DFT results

When CaO2 (Immm) is calculated with HSE06, the lattice parameter a is 3.972 Å, the cell parameter along the b axis is 4.211 Å, the lattice constant c is 4.578 Å, the crystallographic density D$_x$ is 3.126 g/cc, the mean nearest-neighbour distance is 1.779 Å and the mean nearest-neighbour distance of O is 1.466 Å. When CaO2 (I4/mmm) is measured, the density is 3.23 g/cm³.

We ran r2SCAN on Ni$_3$InSnSe$_2$ (No. 166) and found that its lattice parameter a is 5.442 Å and its lattice constant c is 13.98 Å.

We ran r2SCAN on the point defect Sn$_\text{P}$ (site 1 of 3) in In$_7$P$_6$As (No. 1) (1 in 18) and found that its lattice parameter a is 5.961 Å, its cell parameter along the b axis is 7.300 Å, its lattice constant c is 9.458 Å, its mean distance between the dopant and its 4 nearest neighbours is 2.734 Å and its relative change in volume per atom is 1.589 %.

We ran HSE06 on the point defect K$_\text{Cs}$ (14-fold site) in Cs$_3$PtH$_5$ (No. 127) (1 in 12) and found that its lattice parameter a is 8.228 Å, its lattice constant c is 6.198 Å, its mean distance between the dopant and its 2 nearest neighbours is 2.784 Å and its relative change in volume per atom is -1.080 %.

When a (100) film of SrIn$_2$Bi (about 10 Å thick (on the ordered crystal's own axes)) is calculated with PBEsol, the lattice parameter a is 6.636 Å, the cell parameter along the b axis is 7.582 Å, the mean nearest-neighbour distance is 3.160 Å and the vertical height h between the lowest and highest atoms is 7.482 Å.

We ran HSE06 on the point defect O$_\text{N}$ (site 1 of 3) in sodium tricyanomethanide (No. 2) (1 in 18) and found that its lattice parameter a is 3.831 Å, its cell parameter along the b axis is 7.798 Å, its lattice constant c is 9.250 Å, its average distance from the dopant site to its nearest neighbor is 1.196 Å and its relative change in volume per atom is 0.074 %.

When MgHg$_3$ZnTe$_5$ (No. 8) is calculated with r2SCAN, the lattice parameter a is 7.907 Å, the cell parameter along the b axis is 4.566 Å and the lattice constant c is 18.88 Å.

We ran r2SCAN on the point defect Al$_\text{Fe}$ in ScMnFe$_4$ (No. 216) (1 in 16) and found that its lattice parameter a is 6.958 Å, its mean distance between the dopant and its 6 nearest neighbours is 2.509 Å and its relative change in volume per atom is 0.291 %.

We ran r2SCAN on CdHg$_5$S$_2$Te$_4$ (No. 156) and found that its lattice parameter a is 4.501 Å and its lattice constant c is 22.05 Å.

We ran HSE06 on InAl$_2$As$_3$ (No. 31) and found that its lattice parameter a is 4.112 Å, its cell parameter along the b axis is 12.38 Å, its lattice constant c is 5.807 Å, its crystallographic density D$_x$ is 4.423 g/cc, its mean nearest-neighbour distance is 2.482 Å and its smallest interatomic separation is 2.446 Å.

When the point defect Ca$_\text{Ti}$ in ramsdellite titanium dioxide (No. 62) (6.25% Ca) is calculated with PBEsol, the lattice parameter a is 9.468 Å, the cell parameter along the b axis is 2.989 Å, the lattice constant c is 4.963 Å, the mean distance between the dopant and its 6 nearest neighbours is 2.235 Å and the relative change in volume per atom is 3.708 %.

We ran HSE06 on Se substituting for O (4-fold site) in Pb3O4 (Pbam) (1 in 16) and found that its lattice parameter a is 7.572 Å, its cell parameter along the b axis is 10.27 Å, its lattice constant c is 3.473 Å, its mean distance between the dopant and its 4 nearest neighbours is 2.881 Å and its relative change in volume per atom is 9.957 %.

We ran r2SCAN on Na2ZrSe3 (C2/m) and found that its lattice parameter a is 6.948 Å, its cell parameter along the b axis is 12.05 Å and its lattice constant c is 7.235 Å. Measurements on it find a = 6.952, b = 12.01, c = 7.257 Å (single crystal, single-crystal X-ray diffraction, on the paper's own axes).

We ran r2SCAN on NbPtCu$_4$ (No. 216) and found that its lattice parameter a is 6.759 Å, its crystallographic density D$_x$ is 11.66 g/cc, its mean nearest-neighbour distance is 2.525 Å and its average nearest-neighbor distance around Cu (CN = 6) is 2.390 Å.

We ran r2SCAN on Cd$_5$Zn$_2$Te$_7$ (No. 160) and found that its lattice parameter a is 4.541 Å and its lattice constant c is 78.34 Å.

When N substituting for S (site 4 of 4) in TaWV2S8 (P-6m2) (1 in 24) is calculated with rVV10, the lattice parameter a is 3.245 Å, the lattice constant c is 24.40 Å, the mean distance between the dopant and its 3 nearest neighbours is 2.036 Å and the relative change in volume per atom is -0.778 %.

When Au substituting for Tl (site 1 of 2) in KTl (P63/mmc) (1 in 16) is calculated with r2SCAN, the lattice parameter a is 5.358 Å, the lattice constant c is 12.46 Å, the mean distance between the dopant and its 3 nearest neighbours is 3.025 Å and the relative change in volume per atom is -0.579 %.

We ran r2SCAN on the point defect Nb$_\text{Ca}$ in CaGa$_4$O$_7$ (No. 15) (1 in 4) and found that its lattice parameter a is 12.95 Å, its cell parameter along the b axis is 9.110 Å, its lattice constant c is 5.615 Å, its mean distance between the dopant and its 5 nearest neighbours is 2.166 Å and its relative change in volume per atom is -0.902 %.

When the point defect Cd$_\text{In}$ in Y$_3$InO (No. 221) (1 in 8) is calculated with r2SCAN, the lattice parameter a is 4.771 Å, the mean distance between the dopant and its 12 nearest neighbours is 3.375 Å and the relative change in volume per atom is -0.009 %.

When the point defect Sb$_\text{Li}$ in ferroelectric lithium niobate (No. 161) (1 in 8) is calculated with r2SCAN, the lattice parameter a is 5.261 Å, the lattice constant c is 13.87 Å, the mean distance between the dopant and its 6 nearest neighbours is 2.243 Å and the relative change in volume per atom is 4.721 %.

We ran PBEsol on the point defect Rh$_\text{Co}$ (14-fold site) in Fe$_2$CoPd (No. 123) (8.33% Rh) and found that its lattice parameter a is 2.716 Å, its lattice constant c is 19.86 Å, its mean distance between the dopant and its 14 nearest neighbours is 2.615 Å and its relative change in volume per atom is 0.657 %.

When Mn substituting for Ge in Heusler FeCo2Ge (Fm-3m) (1 in 8) is calculated with r2SCAN, the lattice parameter a is 5.702 Å, the mean distance between the dopant and its 8 nearest neighbours is 2.478 Å and the relative change in volume per atom is -0.095 %.

When the point defect Sc$_\text{La}$ in monoclinic lanthanum niobate (25% Sc) is calculated with HSE06, the lattice parameter a is 7.239 Å, the cell parameter along the b axis is 11.34 Å, the lattice constant c is 5.159 Å, the mean distance between the dopant and its 8 nearest neighbours is 2.321 Å and the relative change in volume per atom is -5.735 %.

When HgZn4Se2Te3 (Cm) is calculated with r2SCAN, the lattice parameter a is 7.373 Å, the cell parameter along the b axis is 4.257 Å and the lattice constant c is 17.68 Å.

We ran r2SCAN on CsRbO$_2$Cl (No. 8) and found that its lattice parameter a is 7.726 Å, its cell parameter along the b axis is 4.911 Å, its lattice constant c is 8.074 Å, its crystallographic density D$_x$ is 3.234 g/cc, its mean nearest-neighbour distance is 2.396 Å and its angle between the a and c axes of the conventional cell is 106.6 °.

When the point defect Cu$_\text{Ga}$ in wurtzite gallium nitride (No. 186) (1 in 18) is calculated with PBEsol, the lattice parameter a is 3.184 Å, the lattice constant c is 5.182 Å, the mean distance between the dopant and its 4 nearest neighbours is 1.974 Å and the relative change in volume per atom is -0.008 %.

When the point defect Ga$_\text{Ge}$ in Nb$_2$BGe (No. 194) (1 in 8) is calculated with r2SCAN, the lattice parameter a is 3.258 Å, the lattice constant c is 12.97 Å, the mean distance between the dopant and its 6 nearest neighbours is 2.761 Å and the relative change in volume per atom is 0.123 %.

When huntite-type ErAl$_3$B$_4$O$_{12}$ is calculated with PBEsol, the lattice parameter a is 9.300 Å and the lattice constant c is 7.194 Å. Experimentally, it has a = 9.283, c = 7.223 Å (296 K, diffraction).

We ran rVV10 on Pb substituting for Bi in BiTeSe4 (P-1) (1 in 6) and found that its lattice parameter a is 4.041 Å, its cell parameter along the b axis is 6.490 Å, its lattice constant c is 7.052 Å, its mean distance between the dopant and its 6 nearest neighbours is 2.953 Å and its relative change in volume per atom is -0.378 %.

When the point defect Sn$_\text{Bi}$ (site 3 of 4) in Bi$_4$Sb$_2$S$_2$Te$_7$ (No. 1) (1 in 8) is calculated with rVV10, the lattice parameter a is 4.338 Å, the cell parameter along the b axis is 11.31 Å, the lattice constant c is 11.55 Å, the mean distance between the dopant and its 6 nearest neighbours is 3.039 Å and the relative change in volume per atom is -0.680 %.

We ran r2SCAN on a sheet of Hf$_2$TiS$_4$Se$_2$ and found that its lattice parameter a is 3.620 Å, its cell parameter along the b axis is 18.78 Å and its vertical height h between the lowest and highest atoms is 3.114 Å.

We ran r2SCAN on MgZrRhGa (F-43m) and found that its lattice parameter a is 6.476 Å, its crystallographic density D$_x$ is 7.046 g/cc, its mean nearest-neighbour distance is 2.804 Å and its average nearest-neighbor distance around Zr (CN = 8) is 2.804 Å.